compound & space group & system & functional & remark & result & observed \\
\hline
AgAlBaMg2 & #107 & - & SOGGA & - & calculated band gap 0.0 eV & - \\
NbRe2V & #225 & - & r²SCAN & - & formation energy -0.3 eV/atom & - \\
ordered Ba0.5Sr0.5 & #221 & - & GGA-PBEsol & - & density of states within about 0.2 eV of the Fermi level 1.333 states/eV per atom; mean Fermi velocity 2.966 10⁵ m/s; shear modulus (Hill average) 6.46 GPa; Young's modulus (Hill average) 16.15 GPa; elastic constant C11 14.01 GPa; elastic constant C12 9.11 GPa & - \\
Cd3In2GaBi3S3 & Cm & - & MACE-MPA-0 (machine-learned potential) & without LO-TO splitting & highest zone-center phonon frequency 258 cm-1 & - \\
Al3As2GaP2 & #38 & ε_[100] = +0.8%, uniaxial & GFN1-xTB (tight binding) & - & energy relative to the unstrained cell 0.398 meV/atom; uniaxial stress, positive in tension 0.723 GPa & - \\
CeMgSn & #139 & - & r²SCAN & - & formation energy -0.6 eV/atom & - \\
1T-Te2Zr & - & ε_[11-20] = +1%, uniaxial & HSEsol & - & calculated band gap 0.0 eV & - \\
Cu2ZnSiSeSTe2 & Cm & - & r²SCAN & - & formation energy -0.4 eV/atom & - \\
S4TeTl2 & #87 & - & GGA-PBEsol & - & volume 27 Å³/atom & - \\
BiCa2HgN & #123 & - & PET-OMAD-S (machine-learned potential) & - & elastic constant C44 38.39 GPa; Poisson's ratio (Hill average) 0.302; longitudinal speed of sound in a polycrystal 3.551 km/s; transverse speed of sound in a polycrystal 1.892 km/s; elastic Debye temperature 226.0 K & - \\
MgYNi2Ga2 & P-3m1 & - & r2SCAN+rVV10 & - & formation energy -0.5 eV/atom & - \\
ZnC4H4Se4 & #5 & - & HSE & - & calculated smallest direct gap 2.616 eV & - \\
MoO2 & R3m & - & r2SCAN+D3(BJ) & - & lowest optical phonon at the zone centre (negative if imaginary) 480.5 cm⁻¹ & - \\
Mg6ZnO7 & R-3m & at 2 GPa & GGA-PBEsol & without LO-TO splitting & highest zone-center phonon frequency 691 cm-1 & - \\
BaCuP & #194 & - & HSEsol & doubtful & calculated smallest direct gap 0.815 eV & - \\
ordered TiSi0.25Ge0.75 & #8 & lattice parameters set to Sn4SiGe3 values & GGA-PBEsol & - & density of states within about 0.2 eV of the Fermi level 1.032 states/eV per atom; spin polarisation near the Fermi level -0.35 %; largest spin moment on one atom 0.475 μB & - \\
AlAsSZn & #160 & - & PET-MAD-S 1.6 (machine-learned potential) & - & lowest optical phonon at the zone centre (negative if imaginary) 72.82 cm⁻¹ & - \\
Ta2W7 & #164 & - & HSE & - & calculated band gap 0.0 eV & - \\
sphalerite (SZn) & - & - & r2SCAN+D4 & - & mean electronic relative permittivity 5.432; long-wavelength refractive index (mean over directions) 2.331; birefringence (extraordinary less ordinary index) 0.000 & electronic permittivity 5 (zincblende), refractive index 2.37 (at 589 nm); SZn (wurtzite, P63mc): size of the birefringence 0.004 (single crystal, at 1400 nm) \\
Hf2PdSe3Te3 & #146 & - & rVV10 & - & shear modulus (Hill average) 13.15 GPa; Young's modulus (Hill average) 34.52 GPa; elastic constant C11 68.13 GPa; elastic constant C12 27.10 GPa; elastic constant C13 16.39 GPa; elastic constant C33 36.88 GPa & - \\
PtV2 & #69 & - & GGA-PBEsol & - & bulk modulus 243 GPa & - \\
AlC2Ti & #123 & - & r²SCAN & - & formation energy -0.2 eV/atom & - \\
Ba3GaO & #221 & - & HSE & - & density of states within about 0.2 eV of the Fermi level 0.893 states/eV per atom; shear modulus (Hill average) 15.27 GPa; Young's modulus (Hill average) 39.86 GPa; elastic constant C11 50.91 GPa; elastic constant C12 25.66 GPa; elastic constant C44 17.34 GPa & - \\
sudovikovite (PtSe2) & - & [11-20] axis strained by +1.5%, remaining dimensions unchanged & MS1 & - & density of states within about 0.2 eV of the Fermi level 0.121 states/eV per atom & - \\
PbPt4Si3Ti4 & #121 & - & HSE & doubtful: it includes the strain energy of another functional's geometry & formation energy -1.0 eV/atom & - \\
F2TeTh & #59 & ε_[001] = -2.4%, uniaxial & Hartree-Fock & - & energy relative to the unstrained cell 3.870 meV/atom; uniaxial stress, positive in tension -2.505 GPa & - \\
LiNa2S4Ta & #111 & ε_[100] = -2%, uniaxial & DFT-LDA & - & volume 33 Å³/atom & - \\
GeO2 & #62 & - & PET-OMat-S (machine-learned potential) & - & mean lattice thermal conductivity at 300 K 10.32 W/(m K); mean lattice thermal conductivity at 300 K with a single isotope of each element 10.46 W/(m K) & GeO2 (P42/mnm): thermal conductivity 52.9 W/(m K) (film, 1100 nm, along c, 300 K, time-domain thermoreflectance) \\
Co2Hf3In3 & #189 & - & MACE-MPA-0 (machine-learned potential) & - & shear modulus (Hill average) 57.06 GPa; Young's modulus (Hill average) 148.1 GPa; elastic constant C11 200.0 GPa; elastic constant C12 97.28 GPa; elastic constant C13 83.09 GPa; elastic constant C33 175.3 GPa & - \\
GeHfO8Si2 & #65 & - & PET-OMAD-S (machine-learned potential) & - & volume 9 Å³/atom & - \\
AuCaGaLa & #216 & - & rSCAN & doubtful: it includes the strain energy of another functional's geometry & formation energy -0.7 eV/atom & - \\
CaInLiSc & #216 & - & GGA-PBEsol & - & volume 24 Å³/atom & - \\